DFT results

Experimentally, YCo3B2 (P6/mmm) has a volume of 11.01 Å³/atom (diffraction). PBE gives YCo3B2 (P6/mmm) a volume of 10.9 Å³ per atom.
LDA predicts that NaLiTaNbO6 (R3) has a volume of 11.5 Å³ per atom.
PET-OMat-S (machine-learned potential) predicts that BaMoS4 (I41/a) has a volume of 29.1 Å³ per atom.
When Rh (Fm-3m) is measured, the volume is 13.75 Å³/atom (diffraction). PET-OMat-S (machine-learned potential) predicts that hcp Rh (P63/mmc) has a volume of 14.1 Å³ per atom.
MACE-MPA-0 (machine-learned potential) predicts that SrCaZr2O6 (I-42m) has a volume of 14.0 Å³ per atom.
Experimentally, HfNBr (Pmmn) has a volume of 21.12 Å³/atom (diffraction). PET-OMat-S+D3(BJ) (machine-learned potential) predicts that β-HfNBr has a volume of 18.2 Å³ per atom.
PBE gives Cs2PbSnBr6 (P4/mmm) a volume of 42.7 Å³ per atom.
PBEsol gives ordered Ga0.5Al0.5P (P3m1) a volume of 20.3 Å³ per atom.
PBEsol predicts that Ag2CuSn (Pmn2_1) has a volume of 16.8 Å³ per atom.
GFN1-xTB (tight binding) predicts that ordered Al0.75Ga0.25As (P-43m) has a volume of 22.2 Å³ per atom.
PET-OMAD-S (machine-learned potential) predicts that ordered Si0.75Ge0.25 (Cc) has a volume of 18.6 Å³ per atom.
PBEsol predicts that BaSrHf2O6 (I-42m) has a volume of 14.0 Å³ per atom.
PET-OMat-S (machine-learned potential) predicts that Si5C3 (P-43m) has a volume of 12.7 Å³ per atom.
In the lab, RhPb2 (I4/mcm) shows a volume of 21.64 Å³/atom (diffraction). r2SCAN predicts that RhPb2 (I4/mcm) has a volume of 22.3 Å³ per atom.
GFN1-xTB (tight binding) predicts that Si3Sn2Ge (Cm) has a volume of 25.5 Å³ per atom.
SevenNet-l3i5 (machine-learned potential) predicts that LaYLuScO6 (R3) has a volume of 16.1 Å³ per atom.